Formula	Symmetry	System	Method	Remark	Electron effective mass [m0]	observed
BiSbSe₂Te	R3m	-	optB88-vdW	-	0.12	-
beta-Si₃N₄	-	-1.6% uniaxial deformation along [0001]	GFN1-xTB (tight binding)	-	1.21	Si3N4 (amorphous): electron mass = 0.5 m_e (film, approximate value)
Si5GeN8	Pm	+0.75% uniaxial strain along [100]	GFN1-xTB (tight binding)	doubtful	0.70	-
SnGeSi2O8	Immm	-1% uniaxial strain along [100]	LAK	-	0.34	-
zinc-blende GaAs	-	-	WC	-	0.02	electron mass = 0.067 m_e (zinc blende, literature value)
Al₃P₂As	P3m1	-	DFT-LDA	-	0.32	-
Sn₃SiO₈	Cmmm	under 10 GPa	AM05	-	0.23	-
GaB₄N₅	R3m	(101̄0) in-plane biaxial strain of +2%	r2SCAN meta-GGA	-	0.50	-